DFT results

crystal; symmetry; functional; atomic volume [A^3/atom]; observed
CuIn3Se5; P1; DFT-r2SCAN; 27.4; -
Er2Ru3Si5; Ibam; DFT-r2SCAN; 16.0; -
Mo₃O₁₂Rb₂Th; C2/c, #15; r2SCANh; 16.4; volume 16.41 Å³/atom (293 K, diffraction)
Ru₃Ta₂Y; P3̄m1, #164; DFT-r2SCAN; 16.8; -